1. VWMoRu (F-43m): DFT (r2SCAN) V/N 14.6 Å³/atom
2. Ti4RuPd (P4/mmm), (001) in-plane biaxial strain of -2%: MS-PBEl V/N 15.3 Å³/atom
3. In2Ga4N3Sb3 (P3m1): DFT (PBEsol) V/N 20.7 Å³/atom
4. CaPtNiGa2 (I-4m2): HSEsol V/N 17.1 Å³/atom
5. In2PdNi (P4/mmm): r²SCAN+SOC V/N 16.4 Å³/atom
6. Cs2O8IBr (I-4m2), (001) in-plane biaxial strain of +1.5%: DFT (r2SCAN) V/N 21.6 Å³/atom
7. La2O2Se (P-3m1), P = 1 GPa: HSEsol V/N 19.9 Å³/atom [measured: La2O2Se (P-3m1) at ambient pressure: volume = 20.44 Å³/atom (diffraction)]
8. MgTa2O6 (P42/mnm), -1.6% uniaxial strain along [110]: DFT (PBEsol) V/N 11.3 Å³/atom [measured: unstrained MgTa2O6 (P42/mnm): volume = 11.38 Å³/atom (diffraction)]
9. AgAuGa2Se4 (P2/m): DFT (r2SCAN) V/N 31.0 Å³/atom
10. rock-salt ZnO (Fm-3m): AM05 V/N 9.7 Å³/atom [measured: ZnO (P63mc): volume = 11.80 Å³/atom (diffraction)]
11. Sr3MgN (Pm-3m): DFT (PBEsol) V/N 29.7 Å³/atom
12. ScHfRh2 (Fm-3m): SevenNet-l3i5 (machine-learned potential) V/N 17.3 Å³/atom
13. LaGa6Pd (P4/mmm): r²SCAN+SOC V/N 18.9 Å³/atom
14. La2Fe2O3S2 (I4/mmm): mBEEF V/N 16.4 Å³/atom
15. scheelite-type BaWO4 (I41/a), +3% biaxial strain in the (001) plane: DFT (LDA) V/N 16.2 Å³/atom
16. HfTiSe2Te2 (P-3m1), uniaxial strain ∥ [11-20]: +1.5%: optB88-vdW V/N 27.0 Å³/atom
17. SnPtS4 (P-3m1), P = 2 GPa: r²SCAN+D3(BJ) V/N 19.7 Å³/atom
18. ordered GaTe0.25S0.75 (P3m1), (0001) in-plane biaxial strain of -2.25%: rVV10 V/N 23.9 Å³/atom
19. MoCo3Si4 (R3): PET-OMat-S (machine-learned potential) V/N 12.1 Å³/atom
20. Co3PtGeSi3 (R3): PET-OMat-S (machine-learned potential) V/N 12.2 Å³/atom
21. CsKLi2S2 (P4mm): DFT (PBEsol) V/N 23.6 Å³/atom
22. IrPt3Rh4 (R-3m): DFT (r2SCAN) V/N 14.4 Å³/atom
23. Mg2C3 (C2/m): WC V/N 11.0 Å³/atom
24. rhombohedral NaN3: DFT (LDA) V/N 13.3 Å³/atom
25. ordered TiGe0.5Si1.5 (Pmm2): BEEF-vdW V/N 14.6 Å³/atom
26. Nb4Rh4Sn3Sb (P-43m): HSE03 V/N 19.3 Å³/atom
27. SrRu2S4O2 (C2), (001) in-plane biaxial strain of -2%: DFT (PBEsol) V/N 18.0 Å³/atom
28. ordered Sn0.5Ge0.2Si0.3 (Imm2): DFT (LDA) V/N 26.2 Å³/atom
29. NaSbW2O8 (I-4): hybrid DFT (HSE06) V/N 12.9 Å³/atom
30. YTaN2O (Fmm2): SCAN V/N 12.4 Å³/atom
31. Pb2CaSbBr2Cl (P4/mmm): HISS V/N 34.0 Å³/atom
32. Cu2GeSTe2 (Imm2), uniaxial strain ∥ [001]: +3%: hybrid DFT (HSE06) V/N 24.2 Å³/atom